DFT results

PET-OMAD-S (machine-learned potential) predicts that the Li-Zr compound LiZr3 (P6_3/mmc) (remark: without LO-TO splitting) has an ω_max(Γ) of 392 cm⁻¹.
r2SCAN meta-GGA gives the Mg-La-Y-Al compound MgLaYAl (F-43m) a volume per atom of 27.0 Å^3/atom.
Experimentally, ZrO2 (monoclinic, P21/c) has a highest zone-centre phonon of 757 cm⁻¹ (highest Raman-active mode, Raman spectroscopy). rVV10 gives ZrO2 (zirconium oxide) (R-3m) (remark: without LO-TO splitting) an ω_max(Γ) of 543 cm⁻¹.
DFT (PBEsol) predicts that Cs3KPt2H4 (cesium potassium platinum hydride) (P-4m2) has a calculated minimum direct band gap of 1.687 eV.
When unstrained WS2 (P63/mmc) is measured, the smallest direct gap is 2.0 eV (300 K, A exciton transition energy, exciton binding not added). HSE06+D3(BJ) predicts that tungstenite (WS2) (P6_3/mmc) ([0001], [11-20] shear strain component = +1.2%) has a calculated minimum direct band gap of 2.246 eV.
MACE-MPA-0 (machine-learned potential) predicts that Sr2PtZn (R3m) has a modulus of rigidity (Hill average) of 10.92 GPa, a Young's modulus E in the Hill approximation of 28.30 GPa, an elastic constant C11 of 54.95 GPa, an elastic constant C12 of 28.26 GPa, an elastic constant C13 of 9.28 GPa and an elastic constant C33 of 26.54 GPa.
rVV10 predicts that Hf3TaSe6Te2 (P2/m) has an average DOS within approximately ±0.4 eV of the Fermi level of 0.321 states/eV per atom.
rMS-RPBEl gives the Ba-Ag-Zn-Ga compound BaAgZnGa2 (I-4m2) an average DOS within approximately ±0.2 eV of the Fermi level of 0.542 states/eV per atom.
PET-OMat-S (machine-learned potential) predicts that Mg4ZnCd3In4 (P-43m) has a heat of formation of -0.02 eV per atom.
PET-OMat-S (machine-learned potential) gives the V-Ni compound V2Ni (Fmmm) (-1% (010) biaxial strain) (remark: without LO-TO splitting) an ω_max(Γ) of 294 cm⁻¹.
PBEsol+U gives CdGdNiGe2 (cadmium gadolinium nickel germanide) (F222) a net magnetic moment μ of 1.42 μ_B/atom.
r2SCAN meta-GGA predicts that RbKCa2P2 (rubidium potassium calcium phosphide) (P4mm) has a volume per atom of 32.2 Å^3/atom.
HSEsol gives Li2GaScO4 (lithium gallium scandium oxide) (I-4) (at the lattice parameters of Li2GaAlO4) (remark: without LO-TO splitting) an ω_max(Γ) of 731 cm⁻¹.
r2SCAN meta-GGA gives AgPSe (Pnma) a density ρ of 5.308 g/cm³, an average distance from each atom to its closest neighbor of 2.291 angstrom, a cell parameter a of 12.41 angstrom, a lattice parameter b of 3.652 angstrom, a lattice constant c of 6.012 angstrom and an average nearest-neighbor distance at the 4-coordinate P site of 2.319 angstrom.
HSE06+D3 predicts that GeBr4 (I-42m) (on the lattice of SiBr4) has a calculated minimum direct band gap of 4.517 eV.
r2SCAN+D3(BJ)-ATM gives RbCdInF6 (rubidium cadmium indium fluoride) (P312) a heat of formation of -2.76 eV per atom.
HISS gives In3P2Sb (Cm) a volume per atom of 28.0 Å^3/atom.
HSEsol predicts that the Y-Li-Au compound YLiAu4 (R3m) has an average DOS within approximately ±0.2 eV of the Fermi level of 0.448 states/eV per atom.
r2SCAN meta-GGA predicts that K2SrI4 (potassium strontium iodide) (C2/m) (remark: doubtful) has an electron effective mass m* of 0.66 m0.
r2SCAN+D3(BJ)-ATM predicts that Ba3Al2MoO9 (barium aluminum molybdenum oxide) (P-3m1) has a calculated band gap Eg of 2.04 eV.
r2SCAN meta-GGA gives the Mg-Y-Ga-Sn compound MgYGaSn (Pmmm) a heat of formation of -0.52 eV per atom.
optB86b-vdW gives In3Al3P5Bi (Cm) (remark: doubtful: it includes the strain energy of another functional's geometry) a heat of formation of -0.27 eV per atom.
mBJ predicts that YScAlN3 (P3m1) has a directionally averaged hole effective mass (harmonic mean) of 0.504 m0.
HSE06 hybrid DFT predicts that Nb3Mo (Fm-3m) has an average DOS within approximately ±0.2 eV of the Fermi level of 0.936 states/eV per atom and a mean carrier speed at the Fermi energy of 6.583 10⁵ m/s.
SevenNet-0 (machine-learned potential) gives the Ti-Mo-W-Co compound Ti6MoWCo4 (I4/mmm) a bulk modulus B0 of 172 GPa.
HSE06 hybrid DFT predicts that the Ag-Y-Sc compound AgY2Sc (P4/mmm) has an average DOS within approximately ±0.2 eV of the Fermi level of 1.146 states/eV per atom and a mean carrier speed at the Fermi energy of 2.171 10⁵ m/s.
r2SCAN meta-GGA gives the Ba-Cu-Zn-Al compound BaCuZnAl (R3m) a volume per atom of 24.0 Å^3/atom.
In experiments on unstrained CeO2 (cubic fluorite, Fm-3m), the highest zone-centre phonon is 464 cm⁻¹ (ceramic, 300 K, Raman scattering). r2SCAN+D3(BJ) gives ceria (CeO2) (Fm-3m) ([001], [110] shear strain component = +4.5%) (remark: without LO-TO splitting) an ω_max(Γ) of 442 cm⁻¹.
HISS gives Cu3V2O8 (P-1) a largest single-site spin moment (m_max) of 0.798 μB.
r2SCAN+rVV10 predicts that Mo2GaC MAX phase (P6_3/mmc) (-1% (0001) biaxial strain) has a volume per atom of 13.0 Å^3/atom.
vdW-DF3-opt2 predicts that Ga3AlN4 (P3m1) (-2.4% biaxial strain in the (0001) plane) has a strain energy of 18.45 meV atom⁻¹ and an avg. in-plane stress (+ = tension) of -11.18 GPa.
r2SCAN+D3(BJ) gives InSbS4 (P2/m) (remark: without LO-TO splitting) an ω_max(Γ) of 343 cm⁻¹.